First-principles data

optB88-vdW gives elemental barium-I a bulk modulus of 9 GPa. Experiment gives it a bulk modulus of 9.3 GPa (quoted experiment).
PBE+D3(BJ) gives ZrSnTe4 (space group P3m1) (-1.6% biaxial strain in the (0001) plane) a DOS near E$_{F}$ (about ±0.2 eV) of 0.452 states/eV per atom, a strain-induced change in total energy of 3.899 meV per atom and a direction-averaged in-plane stress σ$_{ip}$ (positive for tension) of -1.252 GPa.